Simulation summary

BEEF-vdW predicts that α-GaTe has a longitudinal sound speed of 2.17 km/s, a vT of 1.29 km/s and a TD of 110 K. Experiment gives GaTe (C2/m) a Debye temperature of 158 K (monoclinic).
HSE predicts that tetragonal rutile SnO2 (at the r²SCAN equilibrium geometry) (remark: on the structure from r²SCAN) has an ε_inf of 3.92. As measured, it has an electronic permittivity of 4 (rutile, directional average).
HSEsol gives BaHgS2 [No. 26] a mean atomic volume of 27.3 A^3/atom. Experiment gives it a volume of 27.86 Å³/atom (296 K, diffraction).
OFR2 predicts that Hf5Sn3 [No. 193] has a mean atomic volume of 21.4 A^3/atom. Measurements on Hf5Sn3 (P63/mcm) find a volume of 22.19 Å³/atom (diffraction).
BLYP gives half-Heusler ZrCoSb [No. 216] an elastic stiffness coefficient c33 of 229 GPa, an elastic stiffness coefficient c44 of 58.2 GPa and an elastic stiffness coefficient c66 of 58.2 GPa.
r2SCAN-L predicts that hexagonal Na3Sb [No. 194] has an E_f of -0.55 eV/atom. Experimentally, it has a formation enthalpy of -197.6 kJ/mol, or -0.512 eV/atom.
BEEF-vdW gives rock salt EuS a μ_spin(Eu) of 6.81 μB.
PBEsol, Reuss's bound at 300 K, on the crystal relaxed again in that gives LuNi2B2C [I4/mmm] an incompressibility of 199 GPa.
HSE gives BaCu2GeS4 [No. 152] a calculated band-gap energy of 2.47 eV. In the lab, it shows a band gap of 2.49 eV (UV-vis diffuse reflectance).
B3LYP predicts that RuO2 [No. 205] has an E_f of -1.08 eV/atom. In experiments on RuO2 (P42/mnm), the formation enthalpy is -72.8 kcal/mol (298 K).
GGA-PBE predicts that In6S7 [P21/m] has a mean atomic volume of 24.1 A^3/atom. Experiment gives it a volume of 22.86 Å³/atom (diffraction).
r2SCANh gives NaYbP2S6 [No. 2] a magnetization M of 0.10 μ_B/atom.
GGA-PBE predicts that Cs2HgCl4 [Pnma] has an E_f of -1.48 eV/atom.
revPBE+D3 gives Ba3Ho2P4S16 [Pbcn] a mean atomic volume of 23.7 A^3/atom. Experiment gives it a volume of 24.58 Å³/atom (293 K, diffraction).
B3LYP gives LuAg2 [I4/mmm] a lattice parameter along the a axis of 3.719 angstrom and a c of 9.311 angstrom. In experiments on it, a = 3.628, c = 9.113 Å (MoSi2 type).
PBE+U predicts that monazite-type PbCrO4 has an incompressibility of 28 GPa. In the lab, PbCrO4 (P21/c) shows a bulk modulus of 57 GPa (powder, 295 K, X-ray diffraction in a diamond cell).
BLYP predicts that Ba3InS4Cl [No. 140] has an E_f of -1.86 eV/atom.
CAM-B3LYP predicts that Cs2AgInCl6 double perovskite (geometry optimized at the r²SCAN+rVV10 level) has a calculated band-gap energy of 5.14 eV.
revPBE gives hcp Cd a lattice parameter along the a axis of 3.070 angstrom and a c of 5.846 angstrom. In experiments on it, a = 2.98, c = 5.62 Å (hexagonal).
revPBE+D3 predicts that L12 FePt3 [No. 221] has a lattice parameter along the a axis of 3.847 angstrom. As measured, FePt3 (Pm-3m) has a = 3.864 Å (diffraction).
GGA-PBE predicts that inverse spinel MgFe2O4 [No. 74] has a mean atomic volume of 10.6 A^3/atom. Experiment gives MgFe2O4 (P4122) a volume of 9.98 Å³/atom (diffraction).
SCAN gives c-Zr3N4 a mean atomic volume of 11.1 A^3/atom. Experimentally, Zr3N4 (I-43d) has a volume of 10.94 Å³/atom (diffraction).
B3LYP predicts that BaLa2In2S7 [Pbam] (on the r2SCAN structure) has a calculated band-gap energy of 2.59 eV.
evGW0 predicts that δ-Y2S3 [No. 11] (at the r²SCAN equilibrium geometry) has a calculated minimum direct band gap of 3.08 eV. Experiment gives Y2S3 (P21/m) a band gap of 2.58 eV (monoclinic).